## inverse spinel iron(II,III) oxide, +0.8% biaxial strain in the (001) plane
DFT-PBE results
electronic density of states near the Fermi level (within about 0.4 eV): 0.490 states/eV per atom
largest on-site spin moment: 3.519 μB
experiment: unstrained Fe3O4 (Fd-3m): ordered moment = 3.7 μB (powder, for Fe, 298 K, B (octahedral) site, room temperature uncertain)

## Mn$_3$BN$_3$ (P4/mmm)
HSE03 results
computed band gap: 0.00 eV

## tin platinum selenide SnPtSe$_4$ (P$\bar{3}$m1)
DFT (LDA) results
cell volume per atom: 21.8 A^3/atom

## ScInGa2O6 (R3), -1% biaxial strain in the (0001) plane
PET-OMAD-S (machine-learned potential) results
E(ε) − E(0): 2.553 meV per atom
avg. in-plane stress (+ = tension): -3.823 GPa

## BaSrHfZrO6 (F-43m)
HSE06@PBE results
computed E$_g$ (direct): 5.222 eV

## barium titanium ruthenium oxide Ba$_2$TiRuO$_6$ (Fm$\bar{3}$m)
DFT-PBE results
density: 6.565 g/cm^3
mean nearest-neighbor separation: 2.178 Å
cell length a: 8.071 Å
mean Ba-site bond distance (CN = 12): 2.853 Å

## InSbTe3, sheet, +1% uniaxial strain along a shortest lattice vector
DFT-PBE results
remark: doubtful
electron affinity χ: 4.60 eV

## B1 indium nitride
DFT-PBEsol results
remark: without LO-TO splitting
highest-frequency Γ mode without LO–TO splitting: 277 cm-1
experiment: InN (F-43m): highest zone-centre phonon = 457 cm⁻¹ (film, Raman scattering)

## alpha-quartz SiO2 (P3221), -0.75% biaxial strain in the (11-20) plane
HSE03 results
computed E$_g$ (direct): 7.774 eV
experiment: unstrained SiO2 (P42/mnm): optical gap = 8.75 eV (single crystal, 290 K, optical absorption threshold)

## Ge$_4$SSe$_3$ (Pm)
rev-vdW-DF2 results
minimum distance from S to its nearest neighbors: 2.436 Å
longest S bond length in the first coordination shell: 2.506 Å

## magnesium cadmium zinc oxide MgCdZn$_2$O$_4$ (P1), P1 order with 73% unlike pairs
HSE06@PBE results
computed band gap: 2.45 eV

## hafnium titanium chromium nitride Hf$_2$TiCrN$_4$ (P2/m)
MACE-MPA-0 (machine-learned potential) results
remark: without LO-TO splitting
highest-frequency Γ mode without LO–TO splitting: 495 cm-1

## B2 NiAl (Pm-3m)
DFT-r2SCAN results
cell length a: 2.862 Å
density: 6.072 g/cm^3
mean nearest-neighbor separation: 2.478 Å
minimum distance from Ni to its nearest neighbors: 2.478 Å
longest Ni bond length in the first coordination shell: 2.478 Å
experiment: a = 2.887 Å (B2 (CsCl type), stoichiometric), density = 5.9 g/cm³ (B2, approximate)

## Al7InN4P4 (Cm), +3% biaxial strain in the (010) plane
DFT-PBE results
longest P bond length in the first coordination shell: 2.461 Å
strain component in the direction normal to (010): -1.660 %

## Ta3Cr3N4 (P4mm)
DFT-PBE results
remark: doubtful
formation energy from the elements: -0.70 eV per atom

## NaCl (sodium chloride), -3% uniaxial strain along [111]
PET-OMat-S (machine-learned potential) results
E(ε) − E(0): 2.073 meV per atom
uniaxial stress σ (positive in tension): -0.930 GPa

## hcp Fe (P63/mmc), +1.5% uniaxial strain along [11-20]
PET-OMAD-S (machine-learned potential) results
cell volume per atom: 9.9 A^3/atom
experiment: unstrained Fe (Im-3m): volume = 11.84 Å³/atom (diffraction)

## Zr2Se3Te (P3m1)
r²SCAN+D3(BJ) results
remark: doubtful
lattice parameter c: 13.31 Å

## LiF$_2$H (R$\bar{3}$m), +2% biaxial strain in the (0001) plane
DFT-PBE results
wavenumber of the lowest-lying optical phonon at the Brillouin zone centre (negative if imaginary): 147.4 cm-1
average electronic part of the relative permittivity: 1.881
directionally averaged long-wavelength refractive index: 1.372
n$_e$ − n$_o$: 0.097
experiment: unstrained LiF2H (R-3m): refractive index = 1.319 (at 589 nm, middle principal value)

## Ti$_2$SSe$_3$ (P3m1)
PET-OMAD-S (machine-learned potential) results
remark: doubtful: it includes the strain energy of another functional's geometry
formation energy from the elements: -1.20 eV per atom

## Cu3Au-type HfIr$_3$
MACE-MPA-0 (machine-learned potential) results
VRH shear modulus G: 152.5 GPa
Hill-averaged Young's modulus: 385.2 GPa
elastic modulus C$_{11}$: 410.1 GPa
elastic modulus C$_{12}$: 201.2 GPa
elastic modulus C$_{44}$: 196.5 GPa
ν$_{VRH}$: 0.263

## titanium tantalum oxide TiTaO$_4$ (R$\bar{3}$m)
DFT-PBEsol results
density: 8.273 g/cm^3
mean nearest-neighbor separation: 2.076 Å
cell length a: 3.518 Å
lattice parameter c: 16.45 Å
mean Ta-site bond distance (CN = 8): 2.092 Å

## magnesium zinc oxide MgZnO$_2$ (Pmn2$_1$)
DFT-PBE results
cell length a: 3.294 Å
lattice constant b: 5.558 Å
lattice parameter c: 5.603 Å
density: 3.939 g/cm^3
mean nearest-neighbor separation: 1.970 Å
closest interatomic contact involving zinc: 1.972 Å

## Co$_2$NI (P$\bar{4}$m2)
DFT-PBEsol results
elastic modulus C$_{13}$: 79.80 GPa
elastic modulus C$_{33}$: 136.4 GPa
elastic modulus C$_{44}$: 4.87 GPa
ν$_{VRH}$: 0.444
longitudinal wave velocity of the polycrystalline aggregate: 4.154 km/s
polycrystalline transverse sound velocity: 1.323 km/s

## rhombohedral InGaAl2O6 (R3)
DFT-r2SCAN results
cell length a: 5.020 Å
lattice parameter c: 13.41 Å
density: 5.692 g/cm^3
mean nearest-neighbor separation: 1.917 Å
minimum distance from O to its nearest neighbors: 1.884 Å
longest O bond length in the first coordination shell: 2.263 Å

## hexagonal close-packed osmium, -1% uniaxial strain along [11-20]
DFT-PBEsol results
lattice parameter c: 4.320 Å
density: 22.83 g/cm^3
mean nearest-neighbor separation: 2.669 Å
minimum distance from Os to its nearest neighbors: 2.669 Å
longest Os bond length in the first coordination shell: 2.728 Å
average lateral strain: 0.237 %
experiment: unstrained Os (P63/mmc): density = 22.48 g/cm³ (directly measured); unstrained Os (hexagonal, P63/mmc): a = 2.74, c = 4.33 Å

## potassium manganese phosphide KMnP (P4/nmm)
DFT-PBE results
remark: not the ground state
electronic density of states near the Fermi level (within about 0.2 eV): 0.745 states/eV per atom
DOS spin polarization near E$_F$: -45.39 %
largest on-site spin moment: 1.756 μB
experiment: ordered moment = 3.96 μB (powder, for Mn, 12 K, neutron diffraction)

## GaGeSbTe$_4$ (I$\bar{4}$m2)
MACE-MPA-0 (machine-learned potential) results
cell volume per atom: 29.8 A^3/atom

## Ti$_3$C$_2$Si MAX phase, -1.5% biaxial strain in the (0001) plane
CHGNet 0.3.0 (machine-learned potential) results
E(ε) − E(0): 3.723 meV per atom
avg. in-plane stress (+ = tension): -3.452 GPa

## scandium lutetium aluminum oxide Sc$_2$LuAlO$_6$ (P$\bar{6}$m2), at 3 GPa
DFT-PBEsol results
directionally averaged hole effective mass (harmonic mean): 1.216 m_0

## Ba2TaTiO6 (Fm-3m)
DFT-PBE results
cell volume per atom: 13.6 A^3/atom

## LaYO$_3$ (lanthanum yttrium oxide) (P3m1)
TPSS results
effective mass of electrons: 1.01 m_0